DFT results

GGA-PBEsol run on rhombohedral ordered GaP0.6Sb0.4 in R3m finished: heat of formation = -0.2 eV per atom
GGA-PBE run on Ga2NSb in P3m1 (remark: without LO-TO splitting) finished: ω_max(Γ) = 500 1/cm
SevenNet-l3i5 (machine-learned potential) run on tetragonal indium gold oxide InAuO in P-42m, P = 6 GPa finished: volume per atom = 18 Å³/atom
PBE+U run on orthorhombic Eu-Au-Sn compound EuAuSn2 in Cmcm finished: net magnetic moment μ = 0.0 μB/atom
PBE+U run on monoclinic sodium nickel oxide NaNi5O6 in C2/m finished: heat of formation = -1.2 eV per atom
WC run on trigonal ordered Si0.5Ge0.5 in P-3m1, (0001)-plane biaxial strain: +1.2% (remark: doubtful: the gap is so narrow that the bands may be crossed or inverted) finished: theoretical electronic band gap = 0.0 eV [experiment: Si0.5Ge0.5 (alloy, amorphous): optical gap = 1.45 eV (film, hydrogenated a-Si,Ge:H, about 50 at.% Ge, glow discharge, Tauc plot)]
PBE+D3(BJ)-ATM run on α-cristobalite SiO2 in P41212, at 6 GPa finished: lowest zone-center optical phonon frequency (negative if imaginary) = 88.47 1/cm
GGA-PBE run on GdFeO3-type lanthanum vanadite, (001)-plane biaxial strain: +1% finished: net magnetic moment μ = 0.4 μB/atom
HSE06@PBE run on ordered PtSe0.25S1.75, atomically thin sheet, in-plane ε_xx = ε_yy = +1% (remark: doubtful) finished: EA = 4.5 eV
r²SCAN run on Hf2ZrTi2N5 in Imm2 finished: volume per atom = 11 Å³/atom
MACE-MPA-0 (machine-learned potential) run on cadmium oxide, atomically thin sheet, at the lattice parameters of SnO (remark: without LO-TO splitting) finished: ω_max(Γ) = 451 1/cm
GGA-PBEsol run on tetragonal hafnium titanium vanadium oxide HfTi2VO8 in P-4m2, (001)-plane biaxial strain: +2.4% finished: out-of-plane strain normal to (001) = -3.004 %
GGA-PBEsol run on Co2Si in Pnma, no spin finished: theoretical electronic band gap = 0.0 eV [experiment: Co2Si (Pnma): band gap = 0 eV (metallic, no gap)]
r²SCAN run on NbSi2C3 in P3m1 finished: lattice parameter along the a axis = 3.166 Å, cell parameter along the c axis = 16.11 Å, crystallographic density D_x = 4.396 g cm⁻³, mean nearest-neighbour distance = 1.931 Å, minimum first-shell coordination distance d_min of C = 1.886 Å, first-shell C bond distance (max.) = 2.165 Å
LAK run on tetragonal ordered Cd0.25Mg0.75O in P-4m2 finished: volume per atom = 13 Å³/atom
GGA-PBE run on PbCl2 in P42/mnm finished: mean clamped-ion dielectric constant = 4.015, polarization-averaged long-wavelength refractive index = 2.004, birefringence n_∥ − n_⊥ relative to the optic axis = 0.050 [experiment: PbCl2 (Pnma): electronic permittivity = 4.5 (square of refractive index), refractive index = 2.217 (293 K)]
GGA-PBEsol run on CuGaSe2 in P4/mmm finished: volume per atom = 18 Å³/atom [experiment: CuGaSe2 (I-42d): volume = 21.76 Å³/atom (293 K, diffraction)]
GGA-PBEsol run on trigonal tantalum tungsten molybdenum arsenide TaWMoAs3 in P3m1, at the lattice parameters of TaWMoP3 finished: ρλ along the c-axis = 10.98 10⁻¹⁶ Ω m²
PET-OMat-S (machine-learned potential) run on monoclinic thallium gallium aluminum phosphide TlGa2AlP4 in Cm, P = 1.5 GPa finished: volume per atom = 22 Å³/atom
GGA-PBEsol run on HfSn2GeO8 in Pm finished: mean bond length between the Sn site and its 5 nearest neighbours = 2.042 Å
TPSS run on hexagonal ScTaGeO in P-6m2 (remark: doubtful: it includes the strain energy of another functional's geometry) finished: heat of formation = -1.1 eV per atom
DFT-LDA run on trigonal niobium disulfide in P-3m1, P = 8 GPa (remark: doubtful: it includes the strain energy of another functional's geometry) finished: enthalpy difference with respect to the 2H (trigonal prismatic) structure = -10.84 meV per atom
MACE-MPA-0 (machine-learned potential) run on tetragonal niobium tungsten silicide Nb4WSi in P4/mcc finished: Hill-averaged shear modulus G_H = 53.70 GPa, VRH Young's modulus = 146.0 GPa, elastic stiffness c11 = 225.1 GPa, elastic stiffness c12 = 131.4 GPa, elastic stiffness c13 = 156.2 GPa, elastic stiffness c33 = 221.1 GPa
r2SCAN+D3(BJ) run on monoclinic hexabromodisilane in C2/m finished: lattice parameter along the a axis = 6.611 Å, lattice constant b = 11.43 Å, cell parameter along the c axis = 7.470 Å, crystallographic density D_x = 3.315 g cm⁻³, mean nearest-neighbour distance = 2.202 Å, β angle of the conventional unit cell = 108.0 deg [experiment: a = 6.633, b = 11.438, c = 7.507 Å (single crystal, 173 K, single-crystal X-ray diffraction, on the paper's own axes)]